zinc-blende HgSe (F4̄3m, #216), -0.5% uniaxial deformation along [111] by N12 => calculated band gap 0.00 eV; vs lab value: unstrained HgSe (F-43m): band gap 0.0 eV (zero-gap material)
BaMgSe2 (Cm) by hybrid DFT (HSE06) => calculated band gap 2.73 eV
Ca₃MgO₄ (Pmmm, #47) by DFT (r2SCAN) => calculated band gap 4.46 eV
Cu₂Sn₂AsBiSb₂ (C2, #5) by hybrid DFT (HSE06) => calculated band gap 0.00 eV
ordered BeSn₀.₅Si₀.₅P₂ (I4̄, #82) by WC => calculated band gap 0.86 eV
Ba2ScSbO6 (Fm-3m), on the lattice of Ba2GaSbO6 by HISS+SOC => calculated band gap 7.38 eV; vs lab value: unstrained Ba2ScSbO6 (Fm-3m): band gap 4.2 eV (powder, diffuse reflectance)
Cd3Zn2Al (Cmmm) by HSE03 => calculated band gap 0.00 eV
CdIrNiPb (F4̄3m, #216) by PBEsol+DMFT => calculated band gap 0.00 eV
ilmenite-type ZnSiO3 (R-3) by MS1 => calculated band gap 4.29 eV
ZnInGaTe2Se2 (C2) by PBE0 => calculated band gap 2.19 eV
HfTaNbC3 (Imm2), -1.5% uniaxial strain along [100], other dimensions held by hybrid DFT (HSE06) => calculated band gap 0.00 eV
VNIF₃ (P1̄, #2) by HSE06+D3(BJ) => calculated band gap 2.90 eV